Simulation summary

BaRhAsO6 (P-31c)
functional: MACE-MPA-0 (machine-learned potential)
remark: without LO-TO splitting
maximum zone-center phonon frequency (no LO-TO splitting): 630 cm^-1

α-quartz germanium oxide (P3_121)
functional: HSE
calculated direct gap Eg,dir: 5.631 eV
experiment: band gap = 6.6 eV (hexagonal, quartz type)

Zr2PtS2Se4 (P3m1)
functional: rev-vdW-DF2
formation energy per atom: -1.10 eV atom⁻¹

orthorhombic LaTaN2O (Fmmm), -1.5% uniaxial strain along [100]
functional: SevenNet-l3i5 (machine-learned potential)
E_strained − E_unstrained: 2.705 meV atom⁻¹
applied uniaxial stress (σ > 0 for tension): -4.298 GPa

monoclinic CaGe4O9 (C2), +1% biaxial strain in the (010) plane
functional: HSE
calculated direct gap Eg,dir: 5.057 eV

TaNb2N3 (R32)
functional: HSE
volume: 10.7 Å³ per atom

orthorhombic MnGeSb2O8 (Cmmm)
functional: rMS-RPBEl
remark: not the ground state
density of states N(E) averaged over approximately EF ± 0.4 eV: 0.125 states/eV per atom
spin polarisation of the electronic states near the Fermi level: 79.67 %
maximum atom-resolved spin moment: 4.349 μB

Hf2RhCu3Al2 (P3m1)
functional: GGA-PBEsol
volume: 15.2 Å³ per atom

brownmillerite Sr2In2O5 (Ima2)
functional: HSE
calculated direct gap Eg,dir: 2.299 eV

rock salt mercury oxide (Fm-3m), at 4 GPa
functional: GGA-PBEsol
volume: 13.9 Å³ per atom
experiment: HgO (Imm2) at ambient pressure: volume = 16.13 Å³/atom (diffraction)

TaMo3Se7Te (P3m1)
functional: r2SCAN+D3(BJ)
density of states N(E) averaged over approximately EF ± 0.4 eV: 0.225 states/eV per atom

Mn3CoPtNi7 (Pmm2)
functional: optB86b-vdW
remark: doubtful: it includes the strain energy of another functional's geometry
formation energy per atom: -0.09 eV atom⁻¹

hexagonal gadolinium(III) oxide (P-3m1), +1.6% biaxial strain in the (11-20) plane, other dimensions held
functional: HSE
maximum atom-resolved spin moment: 6.846 μB

FePt5 (Cmmm)
functional: r2SCAN+rVV10
calculated VBM–CBM gap: 0.00 eV

BaEuIrZn6 (P3m1)
functional: GGA-PBEsol
formation energy per atom: -0.20 eV atom⁻¹

cubic dicobalt silicide (Fm-3m)
functional: r²SCAN
volume: 11.9 Å³ per atom
experiment: Co2Si (Pnma): volume = 10.89 Å³/atom (diffraction)